Calculated properties

HSE06 gives Hf1 Se2 Ta1 Te2 in Cm a calculated energy band gap of 0.00 eV. MS1 predicts that Co1 Fe2 Ni4 Pd1 in P4/mmm (1/1 SL) has a calculated energy band gap of 0.00 eV. PBEsol gives Ag3 Ba4 Cu3 in P2/m (1/1 SL) a calculated energy band gap of 0.00 eV. rev-vdW-DF2 gives Al1 Ga1 Pd2 in P4/mmm (1/1 SL) a calculated energy band gap of 0.00 eV. HSE12 gives Hf2 Se3 Te3 Ti2 in Pm (1/1 SL) a calculated energy band gap of 0.00 eV. r2SCAN predicts that Cd2 Hg2 Se1 Te3 in P3m1 (4/4 SL) has a calculated energy band gap of 0.00 eV. HSE06 gives Hf1 In1 N2 in P4/nmm (2/2 SL) a calculated energy band gap of 0.00 eV. PBEsol+DMFT gives TaNbCr4 in F-43m a calculated energy band gap of 0.00 eV. PBEsol predicts that Cu3 Mn1 Ni2 Pd2 in P4/mmm (2/2 SL) (remark: not the ground state) has a calculated energy band gap of 0.00 eV. HSE06 gives Al1 Cu1 Pd2 in P4/mmm (1/1 SL) a calculated energy band gap of 0.00 eV. r2SCAN predicts that Co4Ni4N in Pmm2 (2 + 2 superlattice) has a calculated energy band gap of 0.00 eV. r2SCAN predicts that Al2 Cr5 Mo1 in P$\bar{4}$m2 has a calculated energy band gap of 0.00 eV. v2-sregTM predicts that C15 LaOs$_{2}$ in Fd$\bar{3}$m has a calculated energy band gap of 0.00 eV. Measurements on it find a band gap of 0 eV (C15, a metal, no gap). HSE06 predicts that HfMn4Zn in F-43m has a calculated energy band gap of 0.00 eV. HSE06 gives full-Heusler Co$_{2}$FeGa a calculated energy band gap of 0.00 eV. Experiment gives it a band gap of 0 eV (metallic, no gap). HISS predicts that Ge3 Si3 Y2 in Amm2 (1/1 SL) has a calculated energy band gap of 0.00 eV.